CrFe2Ni in I-4m2 by r²SCAN + spin-orbit coupling -> μ_orb of Cr (spins ∥ c) -0.013 Bohr magnetons, Cr orbital magnetic moment (spin quantization axis along a) -0.011 Bohr magnetons
L21 Fe2NbAl, conduction-band electrons by HSE06 + spin-orbit coupling -> Seebeck coefficient at 900 K and a carrier concentration of 1e+18 cm⁻³ -554 μV/K, Seebeck coefficient at 900 K and a carrier concentration of 1e+19 cm⁻³ -362 μV/K, Seebeck coefficient at 900 K and a carrier concentration of 1e+20 cm⁻³ -180 μV/K, Seebeck coefficient at 900 K and a carrier concentration of 1e+21 cm⁻³ -68 μV/K
C2H10As2N2O4 in C2/c, Cl(O), 8f site at (0.2, 0.1, 0.2), in equilibrium with the host's decomposition products by r²SCAN+rVV10 with HSE06 band edges -> E_f(q = +1, EF = E_VBM) -0.04 eV
Cs2CaYbP2 in P-4m2 by r²SCAN+rVV10 -> 4f-projected electron count per Yb site in the occupied bands 13.9
Co5Pt in Amm2 by r²SCAN + spin-orbit coupling -> Pt orbital magnetic moment (spin quantization axis along a) 0.086 Bohr magnetons, m_orb(Pt) for M ∥ b 0.100 Bohr magnetons
Tl2HgGeCl6 in P-1 by r²SCAN+rVV10 -> EFG tensor eigenvalue Vzz for Hg 6.30 ×10²¹ V/m², η of the EFG at Hg 0.19, Hg NQCC (absolute value) 59.0 MHz, highest NQR transition frequency for Hg 29.7 MHz
HfIr4Sn6 in I-42m by DFT (r2SCAN) -> EFG tensor eigenvalue Vzz for Hf 14.3 ×10²¹ V/m², Hf NQCC (absolute value) 1165 MHz, highest NQR transition frequency for Hf 250 MHz, EFG tensor eigenvalue Vzz for Ir -5.46 ×10²¹ V/m², η of the EFG at Ir 0.19
La2AgO in Cmcm by DFT (r2SCAN) -> plasma energy ħω_p 2.36 eV, Fermi velocity vF (rms) 2.72 ×10⁵ m/s, interconnect figure of merit ρλ 27.2 ×10⁻¹⁶ Ω m², minimum plasma frequency 1.65 eV, largest principal plasma frequency 2.97 eV, ρλ along the most favorable axis 16.5 ×10⁻¹⁶ Ω m²
hexagonal antiperovskite Ba3SbN, N(i), in the growth regime where the defect forms most readily by r²SCAN+rVV10 with HSE06 band edges -> ΔHf (EF = E_VBM + Eg/2) 1.21 eV
YTiIrO6 in C2/c, Ir-193 Moessbauer spectrometry by DFT (r2SCAN) -> quadrupole splitting ΔEQ of Ir 2.14 mm/s, EFG tensor eigenvalue Vzz for Ir 13.6 ×10²¹ V/m², η of the EFG at Ir 0.32
a-CaO/Si interface by DFT (r2SCAN) (remark: a learned potential made the glass; this method failed its lab check) -> density of the dielectric 2.974 g/cm^3, gate dielectric optical permittivity ε_opt 3.377
trigonal GST, hole carriers by r²SCAN + spin-orbit coupling (remark: The undoped crystal's own electrons and holes change the coefficient by 10 μV/K or more up to 10¹⁸ per cm³ at 300 K, up to 10¹⁹ at 600 K and up to 10²⁰ at 900 K, and the second set's often at heavier doping and lower temperature too. Those values hang on the gap, and on giving electrons and holes the same relaxation time. r2SCAN usually makes a gap too narrow. HSE06 gives these bands a gap of 0.25 eV) -> Seebeck coefficient at 600 K and a carrier concentration of 1e+21 cm⁻³ 63 μV/K
W3MoS8 in P-6m2, electrons by HSE06 + spin-orbit coupling -> peak τ-scaled power factor σS²/τ at 300 K under the constraint abs(S) ≥ 100 μV K⁻¹ 4.6 ×10¹⁰ W/(m K² s)
Ce2H4Se in R-3m by DFT (r2SCAN) -> E_form -1.10 eV atom⁻¹
hcp terbium in P63/mmc by PBE0 -> volume 33.6 A^3/atom [measured: volume = 32.13 Å³/atom (diffraction)]
Mn2NiPd9 in P4/mmm by DFT (r2SCAN) -> energy above the hull (EAH) 22 meV atom⁻¹, N(EF) 0.84 per eV per atom, bare Sommerfeld coefficient 23.6 mJ/(mol K²)
V6Si5 in Ibam by DFT (r2SCAN) -> Curie temperature (Tc) 97 K, mean-field transition temperature TMF 116 K, Weiss constant θ 116 K, spin stiffness D 709 meV Å², exchange stiffness 2.7 pJ/m
In0.4375Al0.5625P0.1875Sb0.8125/InAs0.5625P0.125Sb0.3125 on InAs(001) by HSE06 + spin-orbit coupling (remark: the electron barrier from the first layer into the second and hole barrier from the first layer into the second missed their lab checks) -> theoretical band gap of InAs0.5625P0.125Sb0.3125 0.126 eV
PtTe in R-3m by PBE0 -> E_form -0.44 eV atom⁻¹
CaNiOTe in P21/m by r²SCAN shifted to the HSE06 gap -> absorption coefficient at 589 nm from direct transitions 68 per μm
Hf2Ir3Al9 in Cmcm by DFT (r2SCAN) -> EFG tensor eigenvalue Vzz for Hf -5.19 ×10²¹ V/m², Hf NQCC (absolute value) 423 MHz, highest NQR transition frequency for Hf 90.2 MHz
palladium(II) disulfate in P21/c, at T = 300 K by DFT (r2SCAN) -> four-phonon percentage of the total scattering rate of heat-carrying phonons 8, tunnelling contribution as a percentage of thermal conductivity 11
Sr3Pt2Zn3 in Cmcm by DFT (r2SCAN) -> EFG tensor eigenvalue Vzz for Pt -7.77 ×10²¹ V/m², η of the EFG at Pt 0.96
Sr8N4F3 in C2/m by DFT (r2SCAN) -> E_form -1.71 eV atom⁻¹
HgOsBr6 in C2/c by r²SCAN+rVV10 -> EFG tensor eigenvalue Vzz for Hg -22.7 ×10²¹ V/m², η of the EFG at Hg 0.75, Hg NQCC (absolute value) 213 MHz, highest NQR transition frequency for Hg 116 MHz, EFG tensor eigenvalue Vzz for Os 8.77 ×10²¹ V/m², η of the EFG at Os 0.56
Ta5W4 in I4/mmm by DFT (r2SCAN) -> smallest principal Drude plasma energy ħω_p 5.40 eV
CaMn4S8 in R-3m by r²SCAN + spin-orbit coupling -> MCA constant 0.031 MJ/m³, E_MAE 0.013 meV per magnetic atom
WAl5 in P6322 by DFT (r2SCAN) -> mean atoms-in-molecules (AIM) charge on W -4.16 e, mean atoms-in-molecules (AIM) charge on Al 0.83 e
ScFeIn2 in Cmcm by r²SCAN + spin-orbit coupling -> MCA constant 0.048 MJ/m³, E_MAE 0.024 meV per magnetic atom
Sc11Nb3O24 in P1 by r²SCAN with HSE06 band edges -> p-type pinning energy E_pin(p) − E_VBM 2.16 eV, n-type pinning energy below the conduction band minimum 0.92 eV
SrP2 in P21/c by r²SCAN + spin-orbit coupling (remark: The undoped crystal's own electrons and holes change the coefficient by 10 μV/K or more up to 10¹⁸ per cm³ at 900 K, and the second set's often at heavier doping and lower temperature too. Those values hang on the gap, and on giving electrons and holes the same relaxation time. r2SCAN usually makes a gap too narrow. HSE06 gives these bands a gap of 1.44 eV) -> undoped Seebeck coefficient along the second-best conducting direction at 600 K 83 μV/K
Mg (0001)/ML PbI2 by r²SCAN+rVV10 with HSE06 band edges (remark: this method failed a lab check: a barrier's change between two contacts, against spectra) -> n-type barrier height -0.399 eV